Computed values

r²SCAN run on Fr2SbAs2 in C2/m finished: harmonic mean of the directional hole effective masses = 0.606 m_0, alloy formation enthalpy from the Fmmm parent compounds Fr2Sb3 and Fr2As3 = 15.94 meV atom⁻¹
r²SCAN run on MgScPd4Sn2 in R-3m, (11-20) surface, 4.6 Å film finished: average nearest-neighbour interatomic distance = 2.670 Å, slab thickness d between the centres of the outermost atoms = 2.434 Å, shortest nearest-neighbor distance = 2.620 Å
rVV10 run on Sb2SSe2 in Cm finished: incompressibility = 39 GPa
GGA-PBEsol run on YScIn4N6 in C2/m finished: incompressibility = 180 GPa
LDA run on Ta2NbMoSe8 in Imm2, P substituting for Se (site 4 of 4), 1 in 16 (remark: doubtful: the cells may differ in a second way, such as a distortion that only some of them made, so their differences needn't come from the stated change) finished: density of states within about 0.4 eV of the Fermi energy = 0.571 states/eV per atom
GGA-PBEsol run on Ca5Sn2Sb in Fmmm, Zn substituting for Sn, 1 in 8 finished: substitution energy = 1.55 eV
PET-OMAD-S (machine-learned potential) run on SrIn8 in I4/mmm, (100) surface, 4.9 Å film finished: surface energy = 0.50 J/m^2
r²SCAN run on Zr2NiAl8 in P4/mmm, neutral Zr vacancy, 33-atom cell finished: density of states within about 0.4 eV of the Fermi energy = 0.321 states/eV per atom
SevenNet-l3i5 (machine-learned potential) run on RuIr3 in I4/mmm, platinum atom occupying an iridium lattice site (PtIr) (site 2 of 2), 1 in 24 finished: substitution energy = 0.21 eV
r2SCAN+SOC run on Nb8Pd in Fmmm, (001) surface, 13.7 Å film finished: WF = 4.57 eV
r²SCAN run on rhombohedral BaBiO3 in R-3 finished: unit-cell parameter a = 6.196 Å, c = 14.96 Å, mass per unit volume = 7.900 g/cm³, average nearest-neighbour interatomic distance = 2.264 Å, shortest nearest-neighbor distance = 2.126 Å; vs experiment: a = 6.173, c = 15.015 Å (diffraction); BaBiO3 (orthorhombic): density 7.88 g/cm³
r2SCAN-L run on La2CoPdC in P4/mmm, zinc atom occupying a palladium lattice site (ZnPd), 1 in 6 finished: density of states within about 0.4 eV of the Fermi energy = 0.569 states/eV per atom
r2SCAN+SOC run on Au2Ag2SnBi in I4mm, (100) surface, 6.2 Å film (remark: doubtful: it includes the strain energy of another functional's geometry) finished: surface energy = 0.69 J/m^2
r²SCAN run on Cu in Fm-3m finished: unit-cell parameter a = 3.579 Å; vs experiment: a = 3.615 Å (face-centered cubic, 300 K)
BEEF-vdW run on RaCdSbF in P4/nmm, neutral vacant cadmium site (VCd), 32-atom cell, from the pure elements (remark: doubtful: it includes the strain energy of another functional's geometry) finished: formation enthalpy = 0.89 eV
r²SCAN run on Al2BPAs2 in P3m1 (remark: without LO-TO splitting) finished: highest Γ-point phonon frequency = 657 cm-1